{"formula": "post-perovskite calcium metastannate", "measured": "CaSnO3 (Pm-3m): volume 10.97 Å³/atom (diffraction)", "xc": "PBEsol+D3", "volume [Å³/atom]": 12}
{"formula": "MoGeO₂", "sg": "C2/m", "case": "biaxially strained by -2% in the (010) plane", "xc": "DFT (PBEsol)", "volume [Å³/atom]": 11}
{"formula": "Cd4BeSe2Te3", "sg": "Imm2", "xc": "r2SCAN0", "volume [Å³/atom]": 30}
{"formula": "BaSrMg₂SiGe", "sg": "Imm2", "xc": "r2SCAN meta-GGA", "volume [Å³/atom]": 27}
{"formula": "V₇Re", "sg": "I4/mmm", "xc": "DFT (PBEsol)", "volume [Å³/atom]": 13}
{"formula": "lanthanum orthoniobate", "sg": "I4₁/amd", "measured": "LaNbO4 (C2/c): volume 13.85 Å³/atom (diffraction)", "xc": "r2SCAN+D3(BJ)", "volume [Å³/atom]": 16}
{"formula": "lanthanum orthoarsenate", "sg": "I4₁/amd", "xc": "PET-OMAD-S (machine-learned potential)", "volume [Å³/atom]": 15}
{"formula": "Ca8Zn3Ag", "sg": "P422", "xc": "PET-OMat-S (machine-learned potential)", "volume [Å³/atom]": 31}
{"formula": "ScPtGa", "sg": "P6̄m2", "xc": "mBEEF", "volume [Å³/atom]": 17}
{"formula": "InBiTe2", "sg": "R-3m", "xc": "TPSS", "volume [Å³/atom]": 34}
{"formula": "Sc₄Au₃In", "sg": "R3̄m", "case": "at 1.5 GPa", "xc": "HSE06 hybrid DFT", "volume [Å³/atom]": 20}
{"formula": "BaCl4", "sg": "P-1", "xc": "r2SCAN+D3(BJ)-ATM", "volume [Å³/atom]": 28}